When BaSnAs2 in I-42d is calculated with r2SCAN+rVV10, the ΔHf is -0.7 eV atom⁻¹. We ran DFT (r2SCAN) on Zr4N3H in Pm-3m and found that its ΔHf is -1.5 eV atom⁻¹. When Fe1 Ge1 Mo1 in F-43m is calculated with rev-vdW-DF2, the ΔHf is -0.2 eV atom⁻¹. When Mg1 Ni3 O4 in I4/mmm is calculated with r2SCAN+U, the ΔHf is -1.7 eV atom⁻¹. We ran DFT (r2SCAN) on Ag4 Al8 Ca1 Si1 in P4mm and found that its ΔHf is -0.1 eV atom⁻¹. We ran r2SCAN+rVV10 on Ag3 Au3 Nb2 Te8 in R3m and found that its ΔHf is -0.2 eV atom⁻¹. When Mg1 Nb2 O8 Tl4 in C2/m is calculated with hybrid DFT (HSE06), the ΔHf is -1.9 eV atom⁻¹. We ran DFT (r2SCAN) on C1 V1 in P63/mmc and found that its ΔHf is -0.5 eV atom⁻¹. Experiment gives C1 V1 (NaCl type, Fm-3m) a formation enthalpy of -101.7 kJ/mol (298 K). When Ba3 Nb4 O18 Pb3 Ti1 in R3m is calculated with hybrid DFT (HSE06), the ΔHf is -2.6 eV atom⁻¹. When Cu3 Si1 in I4/mmm is calculated with DFT (PBEsol), the ΔHf is -0.1 eV atom⁻¹. When Cu3 Si1 (phase not stated) is measured, the formation enthalpy is -13.6 kJ/mol. When In2 Li2 Pd5 in P4/mmm is calculated with DFT (r2SCAN), the ΔHf is -0.5 eV atom⁻¹. When Hf1 O4 Ti1 in P21/c is calculated with DFT (r2SCAN), the ΔHf is -3.5 eV atom⁻¹. In the lab, Hf1 O4 Ti1 (orthorhombic alpha-PbO2 type, disordered, Pbcn) shows a formation enthalpy of -2034 kJ/mol (powder, 298 K, oxide-melt solution calorimetry with tabulated oxide enthalpies). When Zn2AlTaN4 in I-42m is calculated with hybrid DFT (HSE06), the ΔHf is -0.8 eV atom⁻¹. We ran DFT (r2SCAN) on Al5 Au3 Sc2 in Cmc21 and found that its ΔHf is -0.7 eV atom⁻¹. We ran DFT (r2SCAN) on B6 Sc2 Zn1 in Pbam and found that its ΔHf is -0.6 eV atom⁻¹. When Al3 Li1 S8 V2 in Imm2 is calculated with DFT (r2SCAN), the ΔHf is -1.3 eV atom⁻¹.